GGA-PBE run on KNaTeO3 (P63) finished: density = 3.59 g/cm³, cohesive energy (E_coh) = 3.73 eV atom⁻¹
r²SCAN run on inverse spinel manganese cobaltite (Imma) finished: density = 5.56 g/cm³, energy relative to the most stable decomposition products = 33 meV/atom, cohesive energy (E_coh) = 5.01 eV atom⁻¹, total density of states (TDOS) at E_F = 0.16 per eV per atom
r²SCAN run on Zn2Ir2Ca3Si4 (Immm) finished: density = 6.02 g/cm³, energy relative to the most stable decomposition products = 45 meV/atom, cohesive energy (E_coh) = 4.54 eV atom⁻¹, total density of states (TDOS) at E_F = 0.34 per eV per atom
vdW-DF-cx run on Cu3TaSe4 (P-43m) finished: V/N = 22.0 Å³/atom
GGA-PBE run on CrCo2Si (I4/mmm) finished: highest magnetic moment on any atom = 1.85 Bohr magnetons, saturation magnetic polarisation J_s = 0.00 T, modulus of the electron spin polarization P(E_F) = 0.0 %, energy gain of the FM state over the most stable alternative spin configuration = -49.1 meV per magnetic atom
r²SCAN run on MnBaNH (P4/nmm) finished: net spin moment = 0.00 Bohr magnetons per atom
r²SCAN run on NbTlF6 (R-3) finished: V/N = 16.2 Å³/atom
GGA-PBE run on Ta5B4C (Pmmn) finished: net spin moment = 0.00 Bohr magnetons per atom
r²SCAN+rVV10 run on CaSrS2 (R-3m) finished: net spin moment = 0.00 Bohr magnetons per atom
r²SCAN run on orthorhombic bismuth trifluoride finished: shear modulus of elasticity = 33 GPa, Young's modulus = 85 GPa
r²SCAN+U, with Eu²⁺ and U = 5 eV run on Eu2SeCl2 (P-3m1) finished: r2SCAN+U bandgap with 4f electrons treated as valence = 2.38 eV
r²SCAN run on Hf3BN (Cmcm) finished: ΔE_f = -1.10 eV atom⁻¹
r²SCAN+U run on Li2Fe2MoO5 (P1) finished: ΔE_f = -1.87 eV atom⁻¹
r²SCAN+U run on NiCoO5P (C2/c) finished: density = 4.49 g/cm³
r²SCAN run on Zn3SeO6 (R3) finished: V/N = 10.0 Å³/atom
r²SCAN+U run on FeVO4·H2O (P-1) finished: degree of spin polarisation of a current flowing in the best direction = 0.0 %, max. AM spin splitting = 0.00 eV, average altermagnetic spin splitting = 0.000 eV
HSE run on CsCaBi (P4/nmm) finished: theoretical minimum direct energy gap = 1.70 eV, density = 4.62 g/cm³
r²SCAN+D4 run on SbBrO2F6 (P2/c) finished: density = 3.87 g/cm³, energy relative to the most stable decomposition products = 54 meV/atom
r²SCAN, on the structure from r²SCAN+rVV10 run on sulvanite copper niobium sulfide finished: ion-clamped dielectric constant from the r2SCAN meta-GGA = 6.29
r²SCAN run on Co12Mg2P7 (P-6) finished: highest magnetic moment on any atom = 0.99 Bohr magnetons, saturation magnetic polarisation J_s = 0.20 T, modulus of the electron spin polarization P(E_F) = 26 %, energy gain of the FM state over the most stable alternative spin configuration = 18 meV per magnetic atom
GGA-PBE run on Mn6ZnGaC2 (Fm-3m) finished: highest magnetic moment on any atom = 1.97 Bohr magnetons, saturation magnetic polarisation J_s = 0.00 T, modulus of the electron spin polarization P(E_F) = 0.0 %, energy gain of the FM state over the most stable alternative spin configuration = -37 meV per magnetic atom
r²SCAN+U run on SnCrCs2Cl6 (I4/mmm) finished: V/N = 30.2 Å³/atom
r²SCAN run on NiMgP (P2_13) finished: density = 4.16 g/cm³, energy relative to the most stable decomposition products = 139 meV/atom, cohesive energy (E_coh) = 3.78 eV atom⁻¹, total density of states (TDOS) at E_F = 0.23 per eV per atom
HSE06+D3 run on rutile manganese(II) fluoride finished: theoretical minimum direct energy gap = 4.86 eV, density = 3.97 g/cm³; vs measured: band gap 9.0 eV (rutile), density 3.98 g/cm³ (given as specific gravity)
GGA-PBE run on SrMg2Sb2 (P-3m1) finished: V/N = 30.8 Å³/atom; vs measured: volume 29.96 Å³/atom (diffraction)
r²SCAN+U run on Cs2FeO3 (C2/c) finished: highest magnetic moment on any atom = 3.16 Bohr magnetons, saturation magnetic polarisation J_s = 0.00 T, energy gain of the FM state over the most stable alternative spin configuration = -57 meV per magnetic atom
r²SCAN run on nickel monoaluminide (NiAl) (P2_13) finished: net spin moment = 0.00 Bohr magnetons per atom
r²SCAN+D4 run on AlSe6Br3 (P-1) finished: net spin moment = 0.00 Bohr magnetons per atom
r²SCAN run on KYPt2As2 (P63/mmc), no spin finished: shear modulus of elasticity = 27 GPa, Young's modulus = 71 GPa
r²SCAN+rVV10 run on Cs3Si2Cl11 (P-42m) finished: net spin moment = 0.00 Bohr magnetons per atom
r²SCAN run on MnCa4 (P-3m1) finished: ΔE_f = 0.19 eV atom⁻¹
r²SCAN run on GaSc2C MAX phase finished: V/N = 17.3 Å³/atom